Task: estimate the PBEsol result for orthorhombic ZrAl6 in Cmmm.
Answer: volume 16.7 Å³ per atom

Task: estimate the r2SCAN+rVV10 result for rhombohedral TlSmSe2 in R-3m.
Answer: volume 29.7 Å³ per atom

Q: What does r2SCAN+rVV10 give for orthorhombic KInCl2 in Cmcm?
A: The volume is 29.3 Å³ per atom.

Task: estimate the LDA result for orthorhombic Co3Ni2RuP3 in Amm2.
Answer: volume 10.6 Å³ per atom

Q: What does PBE give for hexagonal NbRh11 in P-62m?
A: The volume is 14.3 Å³ per atom.

Q: What does r2SCAN give for triclinic Na2SbF5 in P1?
A: The volume is 15.1 Å³ per atom.

Q: What does r2SCAN give for monoclinic La3CuO5 in Pm?
A: The volume is 17.5 Å³ per atom.

Q: What does r2SCAN give for monoclinic WOs2 in C2/m?
A: The volume is 14.6 Å³ per atom.

Q: What does r2SCAN give for tetragonal Ru3OsSi2 in P4/mmm?
A: The volume is 12.8 Å³ per atom.

Q: What does r2SCAN+rVV10 give for BaSc2Se4 in Pnma?
A: The volume is 25.6 Å³ per atom.

Task: estimate the r2SCAN result for tetragonal KNiIn4 in P4/nbm.
Answer: volume 28.2 Å³ per atom

Task: estimate the r2SCAN+rVV10 result for tetragonal CaInN in P4/nmm.
Answer: volume 18.0 Å³ per atom

In experiments on Ag2MoO4 (Fd-3m), the volume is 14.45 Å³/atom (298 K, diffraction).
Q: What does r2SCAN give for β-Ag2MoO4?
A: The volume is 14.3 Å³ per atom.

As measured, Ga2O3 (C2/m) has a volume of 10.44 Å³/atom (273 K, diffraction).
Q: What does r2SCAN+rVV10 give for monoclinic Ga2O3?
A: The volume is 10.4 Å³ per atom.

Q: What does r2SCAN+rVV10 give for tetragonal ThRh2Ge2 in I4/mmm?
A: The volume is 17.9 Å³ per atom.

Q: What does r2SCAN give for BaSi7N10 in Pc?
A: The volume is 11.8 Å³ per atom.

Q: What does r2SCAN give for cubic Pb4OF6 in P-43m?
A: The volume is 18.8 Å³ per atom.

Task: estimate the r2SCAN result for rhombohedral Sc4C2PI in R-3m.
Answer: volume 17.5 Å³ per atom

Q: What does r2SCAN give for trigonal Ca2H3Br in P-3m1?
A: The volume is 15.0 Å³ per atom.

Q: What does r2SCAN give for LaRu in Pm-3m?
A: The volume is 22.4 Å³ per atom.

Task: estimate the r2SCAN result for tetragonal ZrCuGe2 in P4/nmm.
Answer: volume 16.5 Å³ per atom

Q: What does r2SCAN give for ScBe5 in P6/mmm?
A: The volume is 10.4 Å³ per atom.

Task: estimate the PBE result for orthorhombic BaLa4InN4 in Cmmm.
Answer: volume 22.8 Å³ per atom

Q: What does r2SCAN give for cubic DyScNi4 in F-43m?
A: The volume is 14.1 Å³ per atom.